First-principles data

DFT (r2SCAN) gives Fe3Co4Al (No. 166) a largest atomic magnetic moment of 3.07 μ_B, a magnetization of 1.91 T, a spin polarization ratio at the Fermi energy (absolute value) of 89 % and an E(lowest non-FM order) − E(FM) of 101 meV per magnetic atom. hybrid DFT (HSE06) gives glaserite-type Rb3LuV2O8 a calculated minimum direct band gap of 5.13 eV. r²SCAN+U gives RbV3O6 (P-1) an atomic volume of 15.1 Å^3/atom. DFT (r2SCAN) predicts that BNTe3 (No. 150) has a ΔE_f of -0.49 eV/atom. DFT (r2SCAN) gives NaSbF6 (No. 148) an atomic volume of 15.2 Å^3/atom. In experiments on NaSbF6 (Fm-3m), the volume is 17.13 Å³/atom (diffraction). r²SCAN+rVV10 predicts that Li2MnSe2 (Pmn21) has a magnetic moment per atom of 0.00 μB/atom. DFT (r2SCAN) gives BaAc2P2 (No. 129) an energy above the convex hull of competing phases of 5 meV/atom and a density of states at the Fermi energy of 0.30 per eV per atom. DFT (r2SCAN) gives NaCuAs2O6 (No. 146) a magnetic moment per atom of 0.00 μB/atom.